| Crystal | Space group | System | Functional | Remark | Result | measured |
|---|---|---|---|---|---|---|
| CdI2-type HfSe2 | - | under 3 GPa pressure | HSE06+D3(BJ) | - | theoretical minimum direct energy gap 1.782 eV | HfSe2 (1T, P-3m1) at ambient pressure: smallest direct gap = 2.02 eV (reflectivity) |
| Ga3AlSbAs3 | #6 | - | HSE06 | - | theoretical VBM–CBM gap 0.87 eV | - |
| Ca2CdZnO4 | #121 | - | HSE06 | - | theoretical minimum direct energy gap 3.311 eV; directional harmonic mean hole mass ⟨1/mh*⟩⁻¹ 2.373 m_e | - |
| ScHfMo4 | F-43m | at 2.5 GPa | PET-OMat-S (machine-learned potential) | without LO-TO splitting | highest-frequency Γ mode without LO–TO splitting 333 1/cm | - |